Ga2SbBN4 [P-6m2]; RPBE (remark: doubtful: it includes the strain energy of another functional's geometry); heat of formation 0.89 eV per atom
orthorhombic BiSrO₂I [No. 63], -1% uniaxial strain along [100]; PET-OMAD-S (machine-learned potential); V/N 22.4 Å3/atom [observed: unstrained BiSrO2I (Cmcm): volume = 22.80 Å³/atom (diffraction)]
beta-indium monoselenide, -1.5% biaxial strain in the (0001) plane; PBE+D3(BJ) (remark: without LO-TO splitting); top zone-centre optical mode 229 cm-1 [observed: unstrained InSe (P63/mmc): highest zone-centre phonon = 227 cm⁻¹ (micro-Raman at room temperature)]
tetragonal BScN₂ [No. 115]; LDA (remark: doubtful: it includes the strain energy of another functional's geometry); heat of formation -1.03 eV per atom
trigonal AlGa₂As₂Sb [No. 156]; PBE; V/N 25.8 Å3/atom
orthorhombic ReVZr [No. 74]; PET-OMAD-S (machine-learned potential); modulus of rigidity (Hill average) 43.38 GPa; E_VRH 120.5 GPa; ν (Hill average) 0.388; longitudinal sound velocity vl (polycrystalline) 4.654 km s⁻¹; polycrystalline transverse sound velocity 1.988 km s⁻¹; elastic Debye temperature θD 262.4 K
WSSe, atomically thin sheet, -1.2% biaxial strain in its plane; r2SCAN (remark: doubtful); valence band maximum below the vacuum level 5.93 eV
tetragonal Sn₆Ni₂Co [No. 139]; PBEsol; density 8.422 g/cc; average nearest-neighbor distance 2.657 Å; a-axis length 4.356 Å; cell length c 18.47 Å; avg. 1NN shell distance (Sn site) 2.871 Å
Ge5Si3 [P3m1], -1.2% biaxial strain in the (0001) plane; r2SCAN; V/N 21.2 Å3/atom
tetragonal Bi₄AlCdSr₂ [No. 119], -1.5% biaxial strain in the (001) plane; PBE+D4; calculated band gap 0.00 eV
Ta5Nb5N12 [P321]; PBEsol; V/N 10.9 Å3/atom
monoclinic AlIn₂PAs₂ [No. 8], at 4.5 GPa; LDA; V/N 23.4 Å3/atom
monoclinic ordered AlAs₀.₈Sb₀.₂ [No. 8]; MACE-MPA-0 (machine-learned potential); heat of formation -0.41 eV per atom
GeSi4C5 [R3m]; PET-OMat-S (machine-learned potential); V/N 10.8 Å3/atom
pyrolusite (manganese dioxide), -1.2% biaxial strain in the (001) plane; MACE-MPA-0 (machine-learned potential); energy difference ΔE with respect to the unstrained lattice 2.478 meV/atom; mean biaxial stress (tension positive) -3.508 GPa
trigonal ordered InP₀.₅Sb₀.₅ [No. 156]; PBE; a-axis length 4.439 Å; cell length c 7.332 Å; density 5.073 g/cc; average nearest-neighbor distance 2.662 Å